DFT results

At the DFT (PBE) level, MoTa2VO8 (No. 8) shows a mean density of states in a window of roughly ±0.4 eV centred on E_F of 0.300 states/eV per atom, a spin polarization near E_F of -1.01 % and a maximum local spin moment of 1.524 μB. According to DFT (PBE), Ga5AlN3Sb3 (No. 6) (+1% (010) biaxial strain) (remark: doubtful) has a mean density of states in a window of roughly ±0.4 eV centred on E_F of 0.141 states/eV per atom. At the r2SCAN meta-GGA level, Ta5W2C7 (No. 166) (pressurized to 2.5 GPa) shows a mean density of states in a window of roughly ±0.4 eV centred on E_F of 0.342 states/eV per atom. At the MS2 level, TaSiC2 (P3m1) shows a mean density of states in a window of roughly ±0.4 eV centred on E_F of 0.347 states/eV per atom. According to DFT-LDA, Te (Cmmm) has a mean density of states in a window of roughly ±0.4 eV centred on E_F of 0.593 states/eV per atom, an arithmetic mean of the Voigt and Reuss shear moduli of 9.14 GPa, a VRH Young's modulus of 26.07 GPa, a Voigt-Reuss-Hill Poisson ratio ν_VRH of 0.426, a polycrystalline longitudinal sound velocity of 3.245 km/s and a speed of sound (shear waves, polycrystal) of 1.164 km/s. As measured, Te (A8, P3121) has a shear modulus of 15.7 GPa. As measured, Te (P3121) has a Young's modulus of 41.4 GPa. As measured, Te (P3221) has a transverse speed of sound of 1.41 km/s (polycrystal, 98% dense, ultrasonic pulse-echo). As measured, Te (hexagonal, P3121) has a Poisson's ratio of 0.33 and a longitudinal speed of sound of 2610 m/s (293 K). At the r2SCAN+rVV10 level, Pt3Ni4Ge3Si (No. 156) (+0.8% (0001) biaxial strain) shows a mean density of states in a window of roughly ±0.4 eV centred on E_F of 0.419 states/eV per atom. According to DFT (PBE), Sb8Se3Te (No. 156) ((0001) biaxial strain, ε_∥ = -3.6%, ε_⊥ = 0) (remark: doubtful) has a mean density of states in a window of roughly ±0.4 eV centred on E_F of 0.415 states/eV per atom. According to PBE+D3(BJ), Hf4S5Te3 (No. 6) (uniaxial strain ε = +1.5% along [010]) has a mean density of states in a window of roughly ±0.4 eV centred on E_F of 0.129 states/eV per atom, an E_strain of 1.156 meV/atom and a uniaxial stress σ (positive in tension) of 1.313 GPa. At the DFT (PBEsol) level, HfCrC (No. 62) shows a mean density of states in a window of roughly ±0.4 eV centred on E_F of 0.733 states/eV per atom. According to r2SCAN+SOC, Ga7NSb6 (R3m) has a mean density of states in a window of roughly ±0.4 eV centred on E_F of 0.110 states/eV per atom. At the r2SCAN meta-GGA level, Al4HfZrC5 (No. 160) (-2% (0001) biaxial strain) shows a mean density of states in a window of roughly ±0.4 eV centred on E_F of 0.148 states/eV per atom, an E_strain of 15.61 meV/atom and an average of the two in-plane principal stresses (tension taken as positive) of -10.80 GPa. At the DFT (PBEsol) level, Mn5Si3 (P63/mcm) shows a mean density of states in a window of roughly ±0.4 eV centred on E_F of 1.169 states/eV per atom. According to DFT (PBE), TaW3S8 (No. 8) (+2% (100) biaxial strain) (remark: doubtful) has a mean density of states in a window of roughly ±0.4 eV centred on E_F of 0.214 states/eV per atom. According to DFT-LDA, CuO (No. 194) (pressurized to 1 GPa) (remark: doubtful) has a mean density of states in a window of roughly ±0.4 eV centred on E_F of 0.903 states/eV per atom. According to DFT (PBE), Nb2MoN3 (No. 187) has a mean density of states in a window of roughly ±0.4 eV centred on E_F of 0.362 states/eV per atom. At the r2SCAN meta-GGA level, Co6HfZr2Si6 (No. 12) shows a mean density of states in a window of roughly ±0.4 eV centred on E_F of 0.493 states/eV per atom.